compound	symmetry	case	functional	computed band gap [eV]	measured
CaFe2O4-type BaLa2O4	-	-	HSE06	4.5	-
half-Heusler LiZnN	-	start: r²SCAN	GW (G0W0 from r²SCAN)	1.9	band gap 1.91 eV (at an unstated temperature)
Sr2Se	P4/nmm, #129	-	PBE	0.0	-
Ba3N2H4	R-3m	-	HSE06	2.6	-
TlCuSb2Te4	R3m, #160	-	HSE06	0.7	-
Y3Co4Ga7	Immm, #71	-	r²SCAN	0.0	-
LiCu2Sn	P63/mmc, #194	-	r²SCAN	0.0	-
Th5In3	P63/mcm, #193	-	r²SCAN	0.0	-